Computed values

Formula  Space group  Case  Theory  Remark  Result  measured
CCrNTi  R3m  -  WC  not the ground state  net spin moment 0.39 μB per atom  -
FeNaS<sub>2</sub>  P4<sub>1</sub>2<sub>1</sub>2  -  GGA-PBEsol  -  calculated density 2.822 g/cm³; mean nearest-neighbour distance 2.319 Å; a-axis lattice constant 6.061 Å; c 9.159 Å; avg. NN distance at the S site (2 neighbors) 2.172 Å  -
Mo<sub>2</sub>Si<sub>6</sub>W  C222  (010)-plane biaxial strain: +1%, cell clamped out of plane  PET-OMat-S (machine-learned potential)  -  strain energy E<sub>s</sub> 4.147 meV atom⁻¹; average in-plane stress (tensile positive) 4.813 GPa  -
LuGaAl2O6  R3  -  HSE06@PBE  -  calculated band gap E<sub>g</sub> 5.63 eV  -
HfS<sub>4</sub>Zr  P-3m1  -  PBE+D3(BJ)  -  calculated band gap E<sub>g</sub> 0.72 eV  -
GeMoPd  P4/nmm  -  GGA-PBE  -  out-of-plane (c-axis) ρλ product 18.71 10⁻¹⁶ Ω m²  -
K<sub>3</sub>LiO<sub>2</sub>  Pn-3m  -  MACE-MPA-0 (machine-learned potential)  -  lowest Γ-point phonon frequency excluding acoustic modes (imaginary reported as negative) -231.0 cm⁻¹  -
SeTeZn<sub>2</sub>  P-4m2  +1% axial strain in the [110] direction  GGA-PBE  -  calculated band gap E<sub>g</sub> 0.84 eV  unstrained ZnSe0.5Te0.5 (alloy, F-43m): band gap 2.3 eV
Ge<sub>2</sub>N<sub>2</sub>O  Cmc2<sub>1</sub>  (010) in-plane biaxial strain of -2%  PET-OMat-S (machine-learned potential)  -  average volume per atom 13.8 Å³ per atom  unstrained Ge2N2O (Cmc21): volume 13.68 Å³/atom (diffraction)
TiTa8AlC6  P-6m2  -  PET-OMat-S (machine-learned potential)  -  compression modulus 226 GPa  -
Ga2AlP3  P3m1  -  HSE06@PBE  -  calculated minimum direct energy gap 2.614 eV  -
B2 RuZr  -  (001) in-plane biaxial strain of +1.2%  r2SCAN meta-GGA  -  average volume per atom 17.6 Å³ per atom  unstrained RuZr (Pm-3m): volume 17.16 Å³/atom (diffraction)
C<sub>4</sub>GeSi<sub>4</sub>Sn  R3m  (0001) in-plane biaxial strain of +0.8%  SevenNet-0 (machine-learned potential)  -  average volume per atom 13.5 Å³ per atom  -
GaIn<sub>3</sub>  Cmmm  -  WC  doubtful  average Fermi velocity 10.69 10⁵ m/s  -
VNbP2  P3m1  at 6 GPa  GGA-PBE  -  a-axis lattice constant 4.097 Å; c 4.798 Å; calculated density 4.899 g/cm³; mean nearest-neighbour distance 2.365 Å; avg. NN distance at the V site (5 neighbors) 2.379 Å  -
MoO<sub>6</sub>W  P4mm  -  DFT-LDA  doubtful: the gap is so narrow that the bands may be crossed or inverted  calculated minimum direct energy gap 0.138 eV  -